{"compound": "ordered Ge0.5Si0.5O2", "space_group": "P21/c, monoclinic", "method": "PBE0", "calculated band gap [eV]": 5.36}
{"compound": "MnP-type PtGe", "space_group": "Pnma, orthorhombic", "system": "-1% uniaxial strain along [010]", "method": "r2SCAN+rVV10", "calculated band gap [eV]": 0.00, "lab value": "unstrained PtGe (B31, Pnma): band gap = 0 eV (a metal, no gap)"}
{"compound": "BePbN2", "space_group": "P-6m2, hexagonal", "method": "r2SCAN+D3(BJ)", "calculated band gap [eV]": 0.00}
{"compound": "Mo2Ru2CAs3", "space_group": "P3m1, trigonal", "method": "DFT (PBE)", "calculated band gap [eV]": 0.00}
{"compound": "Sn4Pb9Si3", "space_group": "P3m1, trigonal", "method": "DFT (r2SCAN)", "calculated band gap [eV]": 0.00}
{"compound": "GaInN2", "space_group": "P-6m2", "method": "DFT (PBEsol)", "calculated band gap [eV]": 0.00, "lab value": "In0.5Ga0.5N (alloy, wurtzite, P63mc): band gap = 1.75 eV (film, 295 K, optical absorption)"}
{"compound": "NaLiTa2O6", "space_group": "R3, rhombohedral", "system": "+3% uniaxial strain along [1-100]", "method": "PBE0@PBE", "remark": "doubtful: the k-points may have missed a band edge, or a crossing of bands", "calculated band gap [eV]": 5.76}
{"compound": "stishovite (SiO2)", "method": "GW (G0W0@PBE)", "calculated band gap [eV]": 7.78, "lab value": "optical gap = 8.75 eV (single crystal, 290 K, optical absorption threshold)"}